Task: estimate the HSE06 hybrid DFT result for Be4SeTe3 (P-4m2) (at 6 GPa).
Answer: calculated band gap 2.38 eV

Task: estimate the DFT (PBEsol) result for Ga2B3P5 (Imm2).
Answer: bulk modulus 123 GPa

Task: estimate the SevenNet-0+D3(BJ) (machine-learned potential) result for In6N5As (P31m).
Answer: volume 17.4 Å³ per atom

Q: What does r2SCAN+D3(BJ)-ATM+SOC give for Sc4AlC2Sb (P-6m2)?
A: The density of states within about 0.2 eV of the Fermi level is 0.327 states/eV per atom.

Q: What does MS1 give for Ba4Au2AsP (P2/m)?
A: The formation energy is -0.97 eV per atom.

Q: What does DFT (PBEsol) give for SnCN2 (P6_3/mmc)?
A: The volume is 16.1 Å³ per atom.

Task: estimate the r2SCAN meta-GGA result for CsRb3H4Po4 (Imm2).
Answer: formation energy -0.60 eV per atom

Task: estimate the DFT (PBEsol) result for Ta3Nb4 (I4/mmm).
Answer: elastic constant C33 279.5 GPa, elastic constant C44 43.03 GPa, Poisson's ratio (Hill average) 0.378, longitudinal speed of sound in a polycrystal 4.608 km/s, transverse speed of sound in a polycrystal 2.042 km/s and elastic Debye temperature 263.8 K

Q: What does DFT (PBEsol) give for Ga2AsSb (P3m1) (at 4 GPa)?
A: The lowest optical phonon at the zone centre (negative if imaginary) is 30.86 cm⁻¹.

Q: What does r2SCAN meta-GGA give for Ti3Ga2 (R-3m)?
A: The density is 5.854 g/cm³, the mean distance to the nearest neighbour is 2.672 Å, the lattice constant a is 4.428 Å, the lattice constant c is 14.19 Å and the mean distance from the Ga site to its 14 nearest neighbours is 2.944 Å.

Measurements on TiAu (Pm-3m) find a volume of 17.23 Å³/atom (diffraction).
Q: What does HSE06 hybrid DFT give for B19 TiAu (Pmma)?
A: The volume is 16.9 Å³ per atom.

Task: estimate the LAK result for K2ThGeSeS3 (Pm).
Answer: calculated smallest direct gap 2.437 eV